hexagonal graphite (C), freestanding sheet, layer count 2
functional: HSE06
remark: doubtful
vacuum work function: 4.3 eV
experimental value: C (graphene, P63/mmc): work function = 4.5 eV (monolayer, UPS)

NbSiC2 [R3m], neutral Cu interstitial, 28-atom cell, from the pure elements
functional: SevenNet-l3i5 (machine-learned potential)
formation energy E_f: 1.4 eV